First-principles data

Task: estimate the TPSS result for HfZr2TiN4 in P2/m.
Answer: density of states N(E) averaged over approximately EF ± 0.4 eV 0.347 states/eV per atom

Q: What does SevenNet-l3i5 (machine-learned potential) give for MgZnSe2 in P63mc, No. 186?
A: The arithmetic mean of the Voigt and Reuss shear moduli is 16.99 GPa, the polycrystalline Young's modulus (Hill) is 45.60 GPa, the C11 is 71.29 GPa, the C12 is 38.82 GPa, the C13 is 31.91 GPa and the C33 is 86.37 GPa.

Q: What does DFT-PBEsol give for a neutral N-site vacancy (V_N) in Zr2TaC2N in I4/mmm, No. 139 (supercell size: 30 atoms, reference: pure elements)?
A: The energy of formation is 2.40 eV.

Task: estimate the DFT (r2SCAN) result for a neutral native N interstitial (N_i) in Y3ScIn2N6 in Pmmm, No. 47 (periodic cell with 24 atoms).
Answer: maximum host-atom displacement Δr_max 0.641 angstrom

Q: What does DFT (r2SCAN) give for α-quartz BeF2 in P3121, No. 152?
A: The average volume per atom is 10.8 A^3/atom.
Experimentally, it has a volume of 11.21 Å³/atom (100 K, diffraction).

Task: estimate the EAM (force field) result for the (100) surface of CoCuAl2 in Pmn21 (8.2 Å film).
Answer: surface energy 1.30 J/m^2

Q: What does B3LYP give for SiGe in P1, No. 1 (remark: doubtful: the step to a band edge, which was taken from another method's bands, may not hold here)?
A: The computed widest gap in the density of states around EF is 1.597 eV and the computed E_gap (HOMO-LUMO) is 1.597 eV.
Measurements on Si0.5Ge0.5 (alloy, amorphous) find an optical gap of 1.43 eV (film, hydrogenated a-Si,Ge:H, about 50 at.% Ge, magnetron sputtered, Tauc plot).

Q: What does BLYP give for the (110) surface of Fe2CoAl in P4/mmm (7.7 Å film)?
A: The workfunction is 4.02 eV.

Q: What does DFT (r2SCAN) give for L10 NiPd in P4/mmm, No. 123?
A: The magnetic moment per atom is 0.61 μ_B/atom.

Q: What does PBE+D3(BJ) give for a neutral Si-site vacancy (V_Si) (site 2 of 2) in Si2GeN4 in P21/m, No. 11 (periodic cell with 42 atoms)?
A: The total spin magnetic moment of the cell is 3.991 μB and the largest local magnetic moment (spin contribution) is 0.717 μB.

Task: estimate the DFT-PBEsol result for Ti2Ru2IrRhAl2 in I4mm, No. 107.
Answer: density of states N(E) averaged over approximately EF ± 0.4 eV 0.289 states/eV per atom

Task: estimate the DFT-PBEsol result for a neutral Sc-on-In antisite defect (Sc_In) (site 3 of 3) in Sc4In3N7 in Cm, No. 8 (periodic cell with 42 atoms).
Answer: mean outward NN displacement Δr around the defect -0.042 angstrom and maximum host-atom displacement Δr_max 0.067 angstrom

Task: estimate the DFT-PBE result for the (11-20) HgSnCO surface in R3m, No. 160 (film thickness 10.9 Å).
Answer: ionisation energy 5.32 eV

Q: What does DFT (r2SCAN) give for the (010) CaF2 surface in Pmc21, No. 26 (film thickness 12.5 Å)?
A: The electron affinity (EA) is 1.85 eV.

Task: estimate the r²SCAN+rVV10 result for the (010) surface of TaWMo2Si8 in Cmm2 (3.9 Å film).
Answer: density of states N(E) averaged over approximately EF ± 0.2 eV 1.011 states/eV per atom

Task: estimate the DFT-PBE result for a (0001) film of Tl (about 14 Å thick, with In for the outermost Tl).
Answer: workfunction 3.74 eV

Q: What does DFT-PBE give for Co-site Cu (Cu_Co) in CoAl7 in P-6m2, No. 187 (1/4 substitution)?
A: The density of states N(E) averaged over approximately EF ± 0.4 eV is 0.443 states/eV per atom, the total spin magnetic moment of the cell is 0.007 μB and the largest local magnetic moment (spin contribution) is 0.004 μB.

Task: estimate the rigid-ion Morse (force field) result for the (0001) surface of Li2MnO2 in P-3m1 (10.5 Å film).
Answer: surface energy 0.69 J/m^2

Q: What does SevenNet-0 (machine-learned potential) give for a neutral O-site vacancy (V_O) (site 2 of 4) in HfSn3O8 in Pmmm, No. 47 (supercell size: 24 atoms, reference: pure elements)?
A: The energy of formation is 4.54 eV.

Task: estimate the r²SCAN+D3(BJ) result for an isolated sheet of Zr2TiSe6 in C2/m, No. 12 (2-layer).
Answer: cleavage energy Ecl 0.38 J/m^2

Task: estimate the HSE06+D3(BJ) result for an isolated sheet of SnSSe in P21/m, No. 11 (2-layer).
Answer: computed direct gap Eg,dir 1.687 eV

Task: estimate the DFT-PBEsol result for the (11-20) surface of PbSiC2 in R3m (8.5 Å film).
Answer: nearest-neighbor distance averaged over all atoms 1.947 angstrom, z_max − z_min of the slab's atomic positions 8.040 angstrom and smallest interatomic separation 1.786 angstrom

Q: What does DFT-PBE give for CdHg3Se4 in P-43m, No. 215?
A: The crystallographic density Dx is 6.991 g/cm3, the nearest-neighbor distance averaged over all atoms is 2.700 angstrom, the lattice parameter a is 6.255 angstrom and the average distance d_avg from Hg to the 4 nearest atoms is 2.714 angstrom.

Task: estimate the r²SCAN+D4 result for N-site C (C_N) (site 1 of 8) in InGaAl2N4 in Cm, No. 8 (1/16 substitution).
Answer: total spin magnetic moment of the cell 1 μB and largest local magnetic moment (spin contribution) 0.330 μB

Q: What does DFT-PBEsol give for the (11-20) CsRbTiF6 surface in P3m1, No. 156 (film thickness 6.0 Å)?
A: The electron affinity (EA) is 2.59 eV.

Q: What does DFT-PBE give for TaVC in P3m1, No. 156?
A: The density of states N(E) averaged over approximately EF ± 0.2 eV is 0.385 states/eV per atom, the average vF is 2.576 10⁵ m/s, the arithmetic mean of the Voigt and Reuss shear moduli is 122.6 GPa, the polycrystalline Young's modulus (Hill) is 313.1 GPa, the C11 is 444.5 GPa and the C12 is 140.6 GPa.

Q: What does PET-OMat-S (machine-learned potential) give for the (010) W3Ge2Si4 surface in Fmm2, No. 42 (film thickness 20.8 Å)?
A: The surface energy is 1.60 J/m^2.

Task: estimate the DFT-PBEsol result for the (11-20) LiCdO2 surface in R-3m, No. 166 (film thickness 6.4 Å).
Answer: workfunction 5.67 eV

Task: estimate the DFT-PBE result for the (100) LaPd2Ge2 surface in I4/mmm, No. 139 (film thickness 4.4 Å).
Answer: density of states N(E) averaged over approximately EF ± 0.2 eV 0.844 states/eV per atom

Task: estimate the DFT-PBE result for Te3CrO12 in Pmm2 (remark: doubtful).
Answer: crystallographic density Dx 4.739 g/cm3, nearest-neighbor distance averaged over all atoms 1.849 angstrom, lattice parameter a 5.341 angstrom, lattice parameter b 10.64 angstrom, unit-cell parameter c 3.862 angstrom and average distance d_avg from Te to the 5 nearest atoms 1.923 angstrom

Task: estimate the PBE+D3(BJ) result for the (0001) A-type Lu2O3 surface (film thickness 17.3 Å).
Answer: ionisation energy 6.46 eV

Task: estimate the DFT-PBEsol result for a (100)-oriented slab of InBi (ca. 12 Å thick, outermost bismuth exchanged for phosphorus) (remark: doubtful).
Answer: density of states N(E) averaged over approximately EF ± 0.2 eV 0.240 states/eV per atom